Simulation summary

DFT (r2SCAN) predicts that Y3InN2 (P63/mmc, hexagonal) has a net magnetic moment of 0.0 μB/atom. DFT (r2SCAN) predicts that TmN (Fm-3m, cubic) (remark: 4f moments left out) has a net magnetic moment of 0.0 μB/atom. r²SCANh gives Hg8Zn7SnO16 (C2/m, monoclinic) a net magnetic moment of 0.0 μB/atom. DFT (r2SCAN) predicts that Na2ZnTe2 (Ibam, orthorhombic) has a net magnetic moment of 0.0 μB/atom. DFT (r2SCAN) predicts that Ti2NbC (C2/m) has a net magnetic moment of 0.0 μB/atom. DFT (r2SCAN) gives Ce2Te3 (Pnma) (remark: the magnetic order is undecided) a net magnetic moment of 0.0 μB/atom. DFT (r2SCAN) gives Ba2Ag12In7 (P-6, hexagonal) a net magnetic moment of 0.0 μB/atom. DFT (r2SCAN) predicts that Hf2Ti3Si4 (P41212, tetragonal) has a net magnetic moment of 0.0 μB/atom. HSEsol gives Mg7HgCd8Te8Se8 (P1, triclinic) a net magnetic moment of 0.0 μB/atom. DFT (r2SCAN) predicts that Er3Mn2Co7 (R-3m, rhombohedral) (remark: 4f moments left out) has a net magnetic moment of 1.3 μB/atom. r²SCAN+rVV10 gives PrCuSb2 (P4/nmm, tetragonal) (remark: 4f moments left out) a net magnetic moment of 0.0 μB/atom. Experimentally, it has a saturation moment per atom of 0.35 μB (layered tetragonal, single crystal, in a saturating field, along c, 3 K, SQUID magnetisation). r²SCAN0 predicts that Ag8Bi7MoF32 (C2/m, monoclinic) (remark: the magnetic order is undecided) has a net magnetic moment of 0.1 μB/atom.